When WRuAg2 [Ama2] is calculated with GGA-PBEsol, the near-Fermi-level density of states (DOS, window half-width ≈ 0.2 eV) is 0.617 states/eV per atom, the G_Hill is 53.49 GPa, the modulus of elasticity (Hill average) is 143.9 GPa, the Poisson's ratio (Hill) is 0.345, the aggregate compressional wave velocity VP is 4.131 km/s and the shear sound speed (polycrystalline) is 2.010 km/s.

We ran r²SCAN on Nb₆C₃N [#146] and found that its near-Fermi-level density of states (DOS, window half-width ≈ 0.2 eV) is 0.509 states/eV per atom.

When BaCu2S2 [I41/amd] (-1% biaxial strain in the (001) plane) is calculated with GGA-PBEsol, the cell volume per atom is 23.7 Å3/atom. Measurements on unstrained BaCu2S2 (Pnma) find a volume of 19.51 Å³/atom (diffraction).

We ran EV93 on SrZnSeO₅ [#15] and found that its harmonic mean of the directional hole effective masses is 2.027 m₀.